Computed values

With HSE06, we obtain for lithium bismuth sulfide (Li3BiS3) in R-3, rhombohedral a theoretical band gap of 3.16 eV.
Calculations on Mn7O6F2 in Cm with r²SCAN+U yield a theoretical band gap of 0.69 eV.
With PBE, we obtain for rubidium tin iridium sulfide (RbSn2IrS6) in C2/m, monoclinic a theoretical band gap of 1.63 eV.
Calculations on cubic CsCdCl3 in Pm-3m with HSE06 yield a theoretical band gap of 3.14 eV. In experiments on CsCdCl3 (P63/mmc), the optical gap is 4.75 eV (optical absorption).
Calculations on intermetallic Ni2MnIn in Fm-3m, cubic with r2SCAN yield a theoretical band gap of 0.00 eV.
Calculations on Na4(CO3)F2 in C2 with DD-r²SCANH yield a theoretical band gap of 8.81 eV.
Calculations on intermetallic HfBeZn in P6_3/mmc, hexagonal with r²SCAN+rVV10 yield a theoretical band gap of 0.00 eV.
With HSE06, we obtain for calcium magnesium phosphide (Ca2MgP2) in Cmc2_1, orthorhombic a theoretical band gap of 2.14 eV.
With r2SCAN, we obtain for intermetallic Pd2CdTl in P4/mmm, tetragonal a theoretical band gap of 0.00 eV.
Calculations on botallackite (copper oxychloride) with r²SCAN+rVV10 yield a theoretical band gap of 1.05 eV.
Calculations on nickel cobalt oxide (Ni3CoO4) in R-3m, rhombohedral with HSE06 yield a theoretical band gap of 3.84 eV.
Calculations on MgBe2As2 in P-3m1 with HSE06 yield a theoretical band gap of 0.95 eV.
Calculations on Na3RbGeO3 in P2_1, monoclinic with HSE06 yield a theoretical band gap of 2.51 eV.
Calculations on intermetallic Li8GdAg in P4mm, tetragonal with r2SCAN yield a theoretical band gap of 0.00 eV.
With HSE06, we obtain for Rb2MgO2 in Ibam a theoretical band gap of 4.11 eV.
Calculations on rubidium lithium yttrium phosphide (Rb2LiYP2) in P-4m2, tetragonal with DD-RSH-CAM with spin-orbit coupling yield a theoretical band gap of 2.99 eV.
Calculations on silica in R32, rhombohedral with r²SCAN0 yield a theoretical band gap of 8.65 eV. Measurements on SiO2 (amorphous, fused silica) find a band gap of 9.0 eV (298 K).
With HSE06, we obtain for FeSeS in P2_13, cubic a theoretical band gap of 1.84 eV.
With HSE06, we obtain for barium iron oxide (Ba4FeO5) in Pmmm, orthorhombic a theoretical band gap of 1.52 eV.
With r2SCAN, we obtain for cobalt manganese sulfide (CoMnS2) in R3m, rhombohedral a theoretical band gap of 0.86 eV.
Calculations on K2Ag2GeSe4 in Fddd with HSE06 yield a theoretical band gap of 2.03 eV. Experiment gives K2Ag2GeSe4 (orthorhombic) a band gap of 2.0 eV.
Calculations on LuAcO3 in R-3c with HSE06 yield a theoretical band gap of 5.26 eV.
Calculations on cesium calcium bromide (Cs2CaBr4) in I4/mmm, tetragonal with r²SCAN+rVV10 yield a theoretical band gap of 4.99 eV.
With r2SCAN, we obtain for magnesium zirconium hydride (MgZr3H8) in Pm-3m, cubic a theoretical band gap of 0.00 eV.
With HSE06, we obtain for Th2O3I2 in P-3m1, trigonal a theoretical band gap of 3.77 eV.
Calculations on potassium silver carbide (KAgC2) in P4/mmm, tetragonal with HSE06 yield a theoretical band gap of 3.24 eV.
With DD-r²SCANH with spin-orbit coupling, we obtain for hafnium titanium oxide (Hf2TiO6) in P2_1/c, monoclinic a theoretical band gap of 5.23 eV.
Calculations on cattierite (cobalt disulfide) with r²SCAN+rVV10 yield a theoretical band gap of 0.00 eV. Measurements on it find a band gap of 0 eV (a metal, no gap).
With HSE06, we obtain for intermetallic Cs2HgPb in Cmcm, orthorhombic a theoretical band gap of 0.63 eV.
Calculations on YCa2SbO6 in R3, rhombohedral with r²SCANh yield a theoretical band gap of 5.57 eV.
Calculations on Ba2CuZrO5 in P4/mmm with PBEsol yield a theoretical band gap of 0.00 eV.
Calculations on NaSnAs in P63mc with HSE06 yield a theoretical band gap of 0.59 eV. As measured, NaSnAs (P63mc) has a band gap of 0.65 eV (powder, diffuse reflectance).